Computed values

According to r2SCAN meta-GGA, a neutral Pt vacancy (site 1 of 2) in Nb5Pt4Cu [P4/mmm] (40-atom cell, from the pure elements) has a defect formation enthalpy ΔHf of 3.54 eV.

According to SevenNet-0 (machine-learned potential), Ni2TiHfSi2 [#31] has a ΔHf of -0.89 eV per atom.

In the lab, NbInO4 (P2/c) shows a volume of 11.96 Å³/atom (diffraction). At the HSE06 hybrid DFT level, wolframite-type NbInO4 shows an average volume per atom of 12.0 Å^3/atom.

According to r2SCAN meta-GGA, NbTi2Ge2 [#127] has an a-axis lattice constant of 6.818 Å and a c of 3.476 Å.

At the PET-MAD-S 1.6 (machine-learned potential) level, Ir substituting for Si in B20 NiSi [P213] (1 in 16) shows a substitution energy of -1.74 eV.

According to DD-RSH-CAM, the Mn(Al) defect in α-Al2O3 [#167] (substitution level 1/16) has a calculated occupied-unoccupied gap of 6.259 eV, a net magnetic moment of the simulation cell (spin only) of 4 μ_B and a largest on-site spin moment of 3.850 μ_B.

According to HSE06 hybrid DFT, a Sn2TaTi3(10-10) slab [#164] (thickness t = 4.0 Å) has a calculated band gap of 0.00 eV.

According to DD-r2SCANH, Sr5N2Se2 [C2/m] has a calculated band gap of 1.89 eV.

According to r2SCAN meta-GGA, CuPd3Ca4 [#25] has an a-axis lattice constant of 3.991 Å, a length of lattice vector b of 4.340 Å, a c of 10.84 Å, a mass per unit volume of 4.804 g cm⁻³, a mean NN distance of 2.835 Å and a mean interatomic distance between copper and its 2 nearest neighbouring atoms of 2.566 Å.

According to r2SCAN+rVV10, a sheet of Sn2InSbSe5 [Cmc21] (2 layers) has a conduction band minimum below the vacuum level of 3.72 eV.

According to r2SCAN+D3(BJ), the (100) surface of Rh2Cu5 [C2/c] (11.4 Å film) has a surface formation energy of 2.46 J m-2.

According to WC, a neutral F interstitial in InAlPAs [I212121] (32-atom cell) has a calculated widest DOS gap near the Fermi level EF of 1.199 eV and a calculated occupied-unoccupied gap of 0.000 eV.

According to DFT (PBEsol), the As(N) defect (next to 4 Sc and 2 Y) in InSc3Y2N6 [#10] (substitution level 1/12) has a substitution energy of 3.47 eV.

At the OFR2 level, SrPd2P4 [I4/mmm] shows a calculated band gap of 0.00 eV.

At the HSE06 hybrid DFT level, Al substituting for Si in Ba2SiS4 [Ama2] (1 in 4) (remark: doubtful: the run may have ended in a false, metastable or unconverged electronic or spin state) shows a calculated occupied-unoccupied gap of 0.000 eV.

According to DFT (PBEsol), an Ag2PdSc3(101) slab [#123] (thickness t = 9.5 Å) has a N(E) within ~0.2 eV of EF of 0.960 states/eV per atom.